At the PBEsol level, wurtzite AlSb shows an atomic volume of 29 Å³/atom. Experimentally, AlSb (F-43m) has a volume of 28.86 Å³/atom (diffraction).
According to r²SCAN, the rhombohedral CoPt2Cu2(11-20) surface (space group R3m) (thickness t = 8.0 Å) has a total magnetic moment per atom of 0.5 μB per atom.
At the LDA level, rhombohedral Mo2Cr3Fe (space group R-3m) shows a DOS near EF (about ±0.4 eV) of 1.388 states/eV per atom.
At the LDA level, the tetragonal Sc2NiAl4Si2(001) surface (space group I4/mmm) (thickness t = 9.3 Å) shows an E_vac − EF of 3.5 eV.
According to HSE06, the monoclinic RbCuTe3(001) surface (space group C2/c) (thickness t = 11.5 Å) has an ionization potential of 5.2 eV.
At the r²SCAN+rVV10 level, the monoclinic La3Ni4Si2(010) surface (space group C2/m) (thickness t = 6.0 Å) shows an E_vac − EF of 3.3 eV.
According to r²SCAN, a Ga dopant on a Mg site (Ga_Mg) in tetragonal MgCd2HgSe4 (space group I-42m) (x_Ga = 20%) has an a of 6.106 Å, a lattice parameter c of 12.18 Å, a mean dopant–neighbour distance over the 4 closest atoms of 2.461 Å and a ΔV_atom/V_atom of 0.178 %.
According to PET-MAD-S 1.6 (machine-learned potential), a neutral Ag vacancy (V_Ag) in trigonal AgCu3Al2 (space group P3m1) (54-atom simulation cell, with respect to the elemental phases) has a formation enthalpy of 0.5 eV.
At the r²SCAN level, the (100) surface of SrScSb (space group P4/nmm) (11.3 Å film) shows a mean NN distance of 3.130 Å, a z_max − z_min of the slab's atomic positions of 9.585 Å and a closest atom–atom distance of 2.891 Å.
At the MACE-MPA-0 (machine-learned potential) level, a neutral Pd vacancy (site 2 of 5) in RhPd12Ag3 (space group P4/mmm) (32-atom cell, from the pure elements) shows a formation enthalpy of 1.2 eV.
At the r²SCAN+D3(BJ) level, a neutral Ca vacancy (V_Ca) in trigonal Ca2CdI6 (space group P-31m) (27-atom simulation cell, with respect to the elemental phases) shows a formation enthalpy of 7.2 eV.
According to HSE06, BaAl2S2Se2 (space group Cccm) has a calculated maximum gap around the Fermi energy of 4.314 eV and a calculated highest occupied to lowest unoccupied eigenvalue gap of 4.314 eV.
At the r²SCAN+D3(BJ) level, a neutral P vacancy (V_P) (next to 1 Au, 1 P and 2 Pd) in rhombohedral Pd3AuP8 (space group R-3) (24-atom simulation cell, with respect to the elemental phases) shows a formation enthalpy of 1.7 eV.
According to HSE12, the (010) surface of Y2Ni2Sn (space group Immm) (8.3 Å film) has a calculated band gap of 0.0 eV.
According to PBEsol, Lu substituting for Ba (8-fold site) in Ba3In2O6 (space group I4/mmm) (1 in 9) has a calculated maximum gap around the Fermi energy of 0.908 eV and a calculated highest occupied to lowest unoccupied eigenvalue gap of 0.000 eV. Experiment gives undoped Ba3In2O6 (tetragonal, I4/mmm) a band gap of 2.8 eV (powder).
According to MS0, monoclinic PtPdIn (space group C2/m) (remark: doubtful: it includes the strain energy of another functional's geometry) has a formation energy from the elements of -0.5 eV atom⁻¹.